First-principles data

[LDA] HfTe5 (space group Cmcm, No. 63), ε_[001] = -1.5%, uniaxial: calculated VBM–CBM gap = 0.0 eV; vs lab value: unstrained HfTe5 (Cmcm): band gap = 0.03 eV (single crystal, Arrhenius fit of resistivity)